Simulation summary

Task: estimate the PBEsol result for Sc2InAlN4 (R3m).
Answer: computed E_gap 0.92 eV

Q: What does r²SCAN+D4 give for BeHgMg2Se4 (R3m)?
A: The computed E_gap is 1.25 eV.

When unstrained BaAg2SiSe4 (tetragonal, I-42m) is measured, the band gap is 1.83 eV.
Q: What does SCAN give for BaAg2SiSe4 (I-42m) (+1% biaxial strain in the (001) plane)?
A: The computed E_gap is 0.53 eV.

Q: What does PBEsol give for Ti4Bi2Sb5As (Amm2) (-1.2% biaxial strain in the (010) plane)?
A: The computed E_gap is 0.00 eV.

Q: What does HISS give for SrAg2Ga (R-3m)?
A: The computed E_gap is 0.00 eV.

Task: estimate the PBEsol result for WNi2 (Immm).
Answer: computed E_gap 0.00 eV

Task: estimate the HSE06 result for KMg4As3 (P4/mmm) (on the lattice of KMg4Sb3).
Answer: computed E_gap 1.47 eV

Task: estimate the HSE06 result for BePb2Zn2Te5 (R3m).
Answer: computed E_gap 0.58 eV

Q: What does AM05 give for SrPb3Ga4O10 (P1)?
A: The computed E_gap is 1.40 eV.

Task: estimate the AM05 result for Zr3PtRh2Zn3 (P-62m).
Answer: computed E_gap 0.00 eV

Task: estimate the HSE06 result for Na2LiGaI4 (I4/mmm).
Answer: computed E_gap 2.67 eV

Task: estimate the HSE06 result for Ba2AgAs (R-3m).
Answer: computed E_gap 1.14 eV

Q: What does OFR2 give for Ti2Pt2Ni2InAl (P-4m2) (-0.5% uniaxial strain along [001])?
A: The computed E_gap is 0.00 eV.

Q: What does evGW0@PBEsol give for MgZnCd2Te4 (Cm) (-3% biaxial strain in the (010) plane)?
A: The computed E_gap is 1.81 eV.

In experiments on ZrAs (P63/mmc) at ambient pressure, the band gap is 0 eV (metallic, no gap).
Task: estimate the HSE06 result for TiP-type ZrAs (at 5 GPa).
Answer: computed E_gap 0.00 eV

Task: estimate the LDA result for ScAgCuIn (F-43m) (+2% biaxial strain in the (001) plane).
Answer: computed E_gap 0.00 eV

Q: What does HISS give for Zn2Cd2Se2TeS (P1)?
A: The computed E_gap is 2.25 eV.

Task: estimate the PBEsol+D3 result for Ga2AlNP2 (P3m1) (+3% biaxial strain in the (0001) plane).
Answer: computed E_gap 0.00 eV

Task: estimate the WC result for YScInN3 (P3m1) (-0.75% biaxial strain in the (10-10) plane).
Answer: computed E_gap 1.06 eV

Task: estimate the r2SCAN result for La2AlGa (Amm2).
Answer: computed E_gap 0.00 eV

Q: What does HSE06 give for TaRuAs (F-43m)?
A: The computed E_gap is 1.34 eV.

Q: What does HSE06 give for CsKNaSb (P-3m1) (-4.5% uniaxial strain along [11-20], other dimensions held)?
A: The computed E_gap is 0.98 eV.

Task: estimate the r2SCAN result for Cs4KCuO2Se (P4/mmm).
Answer: computed E_gap 1.08 eV

Q: What does r²SCAN0 give for InGa2AlAs4 (I-4)?
A: The computed E_gap is 2.28 eV.